DFT results

CaTa2O6 in Pnma, No. 62
functional: revPBE
formation energy from the elements: -2.86 eV/atom

CdTe
functional: PBE
atomic volume: 36.2 Å^3/atom
observed: volume = 34.01 Å³/atom (diffraction)